Calculated properties

## La2FeIr4Sn3 in P-4m2
DFT (PBEsol) results
volume: 20.5 Å³ per atom

## 1T-palladium diselenide, +1.2% uniaxial strain parallel to [0001]
HSE12s results
volume: 20.3 Å³ per atom
measured: unstrained PdSe2 (Pbca): volume = 21.20 Å³/atom (diffraction)

## A15 V3Sn in Pm-3n, -3.6% uniaxial strain along [111]
r2SCAN meta-GGA results
volume: 15.0 Å³ per atom
measured: unstrained V3Sn (Pm-3n): volume = 14.99 Å³/atom (diffraction)

## Pb2ZnGe2O7 in P-421m, on the lattice of Ca2ZnGe2O7
DFT (PBEsol) results
electron effective mass m*: 0.38 mₑ

## CuSn3O4 in P4mm, +1% (001) biaxial strain
r2SCAN+rVV10 results
lattice strain perpendicular to the (001) planes: -1.074 %

## Nb2S3Te, sheet, +1.6% uniaxial strain along a shortest lattice vector, other dimensions held
r2SCAN+rVV10 results
density of electronic states g(E) within roughly 0.2 eV on either side of the Fermi level: 0.727 states/eV per atom

## Ta2Ag9Ni in I4/mmm, I4/mmm order with 67% unlike pairs
MACE-MPA-0 (machine-learned potential) results
formation energy from the elements: 0.46 eV/atom

## Mg3SiS2F6 in P-3m1
r2SCAN+D3(BJ) results
electron effective mass m*: 0.35 mₑ

## Zr3Co3Zn2Hg in Amm2, ordered Amm2 structure with 50% unlike-atom pairs
HSE06 hybrid DFT results
remark: doubtful: it includes the strain energy of another functional's geometry
formation energy from the elements: -0.29 eV/atom

## LuNi2 in Fd-3m, on the lattice of ScNi2
r2SCAN meta-GGA results
density of electronic states g(E) within roughly 0.2 eV on either side of the Fermi level: 0.523 states/eV per atom
max. atomic spin moment m_s: 0.000 μ_B

## Tm3PbSi in Pm-3m
PET-OMat-S (machine-learned potential) results
polycrystalline longitudinal sound velocity: 3.426 km/s
transverse elastic wave velocity in the polycrystal: 2.009 km/s
Debye temperature (elastic): 215.1 K

## ordered Ba0.5Sr1.5CeO3 in C2
HSE06 hybrid DFT results
calculated VBM–CBM gap: 0.00 eV

## Bi3Se4 in R-3m, -1% uniaxial strain parallel to [0001]
r2SCAN+D3(BJ) results
unit-cell edge length a: 4.331 Å
unit-cell edge length c: 37.38 Å
mass density: 7.735 g cm⁻³
nearest-neighbor distance averaged over all atoms: 2.903 Å
shortest Se–X distance (X in the first shell): 2.852 Å
longest Se–X distance (X = first-shell neighbor): 3.166 Å
measured: unstrained Bi3Se4 (rhombohedral, related to tetradymite, R-3m): a = 4.23, c = 40.5 Å (hexagonal axes, electron diffraction)

## C40 chromium disilicide in P6222, -0.75% (0001) biaxial strain
r2SCAN meta-GGA results
calculated minimum direct band gap: 0.827 eV
measured: unstrained CrSi2 (P6222): smallest direct gap = 0.67 eV (optical absorption)

## BaVCoP2 in I-4m2
r2SCAN meta-GGA results
total magnetic moment per atom: 0.45 μB per atom

## Sr2SnSb2 in Immm
PET-OMAD-S (machine-learned potential) results
formation energy from the elements: -0.79 eV/atom